First-principles data

- AlSc2N3 in P-3m1, no. 164, under uniaxial strain of +2% in the [1-100] direction: PBEsol lattice parameter a 3.120 Å, length of lattice vector c 7.465 Å, mass density 4.246 g/cc, average distance from each atom to its closest neighbor 2.148 Å, shortest Sc–X distance (X in the first shell) 2.204 Å, longest Sc–X distance (X = first-shell neighbor) 2.235 Å
- cubic TiLaO3 in Pm-3m, no. 221: PBEsol lattice parameter a 3.912 Å, mass density 6.512 g/cc, average distance from each atom to its closest neighbor 2.118 Å [lab value: a = 3.92 Å (diffraction)]